Task: estimate the DFT (r2SCAN) result for PrBi6Te [P4/nmm].
Answer: volume 33.6 Å³/atom

Task: estimate the DFT (r2SCAN) result for BeLiPO4 [#82].
Answer: energy of formation -2.69 eV/atom

Task: estimate the DFT (PBE) result for Mg6Tb [#166].
Answer: volume 24.3 Å³/atom

Q: What does DFT (r2SCAN) give for AlZnCuS3 [#20]?
A: The volume is 18.8 Å³/atom.

Q: What does r²SCAN+rVV10 give for FeCs2SbSe5 [#12]?
A: The density is 4.39 g/cm³, the energy above competing phases is 82 meV/atom and the cohesive energy is 3.27 eV/atom.

Q: What does r²SCAN+U give for Li6Mn3Sn5O16 [P2/m]?
A: The energy of formation is -2.00 eV/atom.

Q: What does DFT (PBE) give for Li4OI2 [#174]?
A: The energy of formation is -1.39 eV/atom.

Task: estimate the DFT (r2SCAN) result for MnO [#31].
Answer: volume 13.2 Å³/atom
Experimentally, MnO (Fm-3m) has a volume of 10.97 Å³/atom (diffraction).

Q: What does DFT (PBE) give for SnIr2Hf2 [#156]?
A: The energy of formation is -0.76 eV/atom.

Task: estimate the DFT (r2SCAN) result for Nb6PdSb [Pm-3].
Answer: energy of formation -0.18 eV/atom

Q: What does r²SCAN+U give for FeB3O6 [#2]?
A: The largest atomic moment is 3.79 μB, the magnetisation is 0.00 T and the lead of parallel spins over the best other order is -6 meV per magnetic atom.

Task: estimate the r²SCAN+rVV10 result for W2ReTe3 [Pm].
Answer: energy of formation -0.08 eV/atom

Q: What does DFT (r2SCAN) give for La4AsP3 [R-3m]?
A: The net moment is 0.00 μB/atom.

Task: estimate the DFT (r2SCAN) result for TiNaF4 [#60].
Answer: energy of formation -3.47 eV/atom

Task: estimate the DFT (r2SCAN) result for Fe2CaS4 [#14].
Answer: net moment 0.00 μB/atom

Task: estimate the DFT (r2SCAN) result for VCoSe2 [#115].
Answer: volume 21.5 Å³/atom